Calculated properties

PET-OMat-S (machine-learned potential) gives SiO2 in P6422 (+1.5% biaxial strain in the (0001) plane) an atomic volume of 14.2 A^3/atom. Experiment gives unstrained SiO2 (P6222) a volume of 13.23 Å³/atom (diffraction).